First-principles data

Q: What does r2SCAN meta-GGA give for WInO4 (Cmmm) (-2% uniaxial strain along [010])?
A: The distance from tungsten to the furthest atom in its first coordination sphere is 2.033 angstrom and the average transverse strain is 0.480 %.

Task: estimate the PBEsol+DMFT result for LuCu2O4 (I41/a) (+1% uniaxial strain along [001]).
Answer: calculated electronic band gap 0.0 eV

Q: What does GGA-PBEsol give for NiWO4 (P2/c) (spins parallel)?
A: The volume is 10 Å3/atom.
Experiment gives NiWO4 (P2/c) a volume of 10.65 Å³/atom (diffraction).

Task: estimate the HSE06 hybrid DFT result for La2NiO6V (R-3, #148) (+1% biaxial strain parallel to (0001)) (remark: not the ground state).
Answer: calculated electronic band gap 2.8 eV